crystal  symmetry  case  theory  remark  result  measured
hexagonal LaCl3  P63/m  -  DFT-LDA  -  one-third of the trace of the high-frequency dielectric tensor 3.952; isotropically averaged refractive index n(λ → ∞) 1.988; birefringence n_∥ − n_⊥ relative to the optic axis 0.091  electronic permittivity = 3.71 (hexagonal, single crystal, in the basal plane, IR reststrahlen reflection fit), refractive index = 1.9 (at 335 nm, at emission peak wavelength)
MgSb2O6  P42/mnm  +3% biaxial strain in the (001) plane, other dimensions held  DFT (PBE)  doubtful  one-third of the trace of the high-frequency dielectric tensor 4.598; isotropically averaged refractive index n(λ → ∞) 2.144  unstrained MgSb2O6 (bystromite, P42/mnm): refractive index = 1.885 (at 589 nm)
B1 barium sulfide  -  -  DFT (PBEsol)  -  one-third of the trace of the high-frequency dielectric tensor 5.064; isotropically averaged refractive index n(λ → ∞) 2.250; birefringence n_∥ − n_⊥ relative to the optic axis 0.000  electronic permittivity = 4.5 (rock-salt), refractive index = 2.075 (long-wavelength limit, n infinity)
cristobalite-type germanium dioxide  P4_12_12, no. 92  -  DFT (PBEsol)  -  one-third of the trace of the high-frequency dielectric tensor 2.959; isotropically averaged refractive index n(λ → ∞) 1.720; birefringence n_∥ − n_⊥ relative to the optic axis -0.008  GeO2 (P42/mnm): electronic permittivity = 4.4 (along c); GeO2 (hexagonal, P3121): size of the birefringence = 0.04; GeO2 (phase not stated): refractive index = 1.708 (at 589 nm, cation coordination 4, mean if anisotropic)
yttrium scandium indium nitride (Y2ScInN4)  P2/m, no. 10  (010) plane strained biaxially by -1%  DFT (PBEsol)  doubtful  one-third of the trace of the high-frequency dielectric tensor 10.30; isotropically averaged refractive index n(λ → ∞) 3.209  -
GeSiO4  I-4m2, no. 119  -  DFT (PBE)  -  one-third of the trace of the high-frequency dielectric tensor 3.590  -
zinc-blende ZnSe  F-43m  -  DFT (PBEsol)  doubtful  one-third of the trace of the high-frequency dielectric tensor 7.425  electronic permittivity = 5.9 (cubic)
zinc-blende SiGe  F-43m, no. 216  sheared by +1.8% between the [110] and [001] axes  DFT (PBE)  doubtful  one-third of the trace of the high-frequency dielectric tensor 15.77  -
greenockite (cadmium sulfide)  -  -  DFT (PBEsol)  doubtful  one-third of the trace of the high-frequency dielectric tensor 6.300; isotropically averaged refractive index n(λ → ∞) 2.510  electronic permittivity = 5.4 (wurtzite), refractive index = 2.32
Ta2O5 (tantalum pentoxide)  Cmmm, no. 65  -  DFT (PBEsol)  -  one-third of the trace of the high-frequency dielectric tensor 5.492; isotropically averaged refractive index n(λ → ∞) 2.343; lowest zone-center optical phonon frequency (negative if imaginary) 19.85 1/cm  Ta2O5 (phase not stated): electronic permittivity = 4.84 (refractive index squared), refractive index = 2.28 (at 400 nm)
GaAlPAs  R3m, no. 160  (11-20) plane strained biaxially by +0.5%  DFT (PBEsol)  doubtful  one-third of the trace of the high-frequency dielectric tensor 10.57; isotropically averaged refractive index n(λ → ∞) 3.252  -
Cs3Bi2Br9  P-3m1  -  DFT (PBEsol)  -  one-third of the trace of the high-frequency dielectric tensor 4.198; isotropically averaged refractive index n(λ → ∞) 2.049; birefringence n_∥ − n_⊥ relative to the optic axis -0.002  -